Simulation summary

When Zr3Sn [P6_3/mmc, no. 194] is calculated with r²SCAN, the volume is 22.3 A^3/atom. Experiment gives Zr3Sn (Pm-3n) a volume of 22.31 Å³/atom (diffraction).
We ran PBEsol+D3(BJ) on KMg2Cd2Bi3 [R-3m, no. 166] and found that its volume is 29.7 A^3/atom.
When ordered Ba0.8Ca0.2Se [R-3m, no. 166] ([0001], [1-100] shear strain component = +3.38%) is calculated with r²SCAN (remark: without LO-TO splitting), the highest Γ-point phonon frequency is 217 cm^-1.
We ran PET-OMAD-S (machine-learned potential) on AgGa3As2Se2 [P-4m2, no. 115] and found that its Hill-averaged shear modulus G_H is 27.77 GPa, its Young's modulus (Voigt–Reuss–Hill average) is 72.28 GPa, its C11 is 105.1 GPa, its C12 is 27.24 GPa, its C13 is 48.46 GPa and its C33 is 87.46 GPa.
We ran SevenNet-0 (machine-learned potential) on scandium monoselenide (ScSe) [F-43m, no. 216] and found that its volume is 27.7 A^3/atom. In the lab, ScSe (Fm-3m) shows a volume of 20.09 Å³/atom (diffraction).
When Mo2SiGe3 [Amm2] is calculated with PET-MAD-S 1.6 (machine-learned potential), the Hill-averaged shear modulus G_H is 152.6 GPa, the Young's modulus (Voigt–Reuss–Hill average) is 350.6 GPa, the Poisson's ratio (Hill) is 0.149, the longitudinal wave velocity of the polycrystalline aggregate is 6.669 km s⁻¹, the polycrystalline shear wave velocity is 4.284 km s⁻¹ and the Debye temperature derived from elastic moduli is 573.4 K.
We ran HSE06 on CoGe2Al6 [P-62m] and found that its calculated electronic band gap is 0.00 eV.
We ran r²SCAN on Ta2Nb2CN [P3m1] and found that its D(E) averaged from about 0.2 eV below to about 0.2 eV above E_F is 0.381 states/eV per atom.
When ordered LiBeP0.5As0.5 [P4mm, no. 99] is calculated with PBEsol on HSE06 bands + SOC (remark: doubtful), the 300 K electron mobility averaged over x, y and z is 241.6 cm²/Vs, the electron mobility (⊥ c, 300 K) is 328.1 cm²/Vs, the c-axis electron mobility μ_n (300 K) is 68.66 cm²/Vs, the one-third of the trace of the hole mobility tensor at 300 K is 116.5 cm²/Vs, the basal-plane hole mobility at 300 K is 140.1 cm²/Vs and the c-axis μ_p at 300 K is 69.33 cm²/Vs.
We ran BEEF-vdW on FeCuN [P4/nmm, no. 129] (under 4 GPa) and found that its D(E) averaged from about 0.2 eV below to about 0.2 eV above E_F is 0.795 states/eV per atom, its spin polarisation near the Fermi level is -49.48 % and its largest single-site spin moment (m_max) is 1.934 μB.
When Rb2CdF4 [I4/mmm] (-0.8% biaxial strain in the (001) plane) is calculated with PBEsol (remark: without LO-TO splitting), the highest Γ-point phonon frequency is 431 cm^-1.
We ran PBEsol+DMFT on MoPd4 [R-3m, no. 166] and found that its highest long-lived on-site d-electron moment in the paramagnetic (PM) phase is 0.163 μB, its max. d-shell μ_inst is 1.801 μB and its quasiparticle mass enhancement factor m*/m_b is 1.145.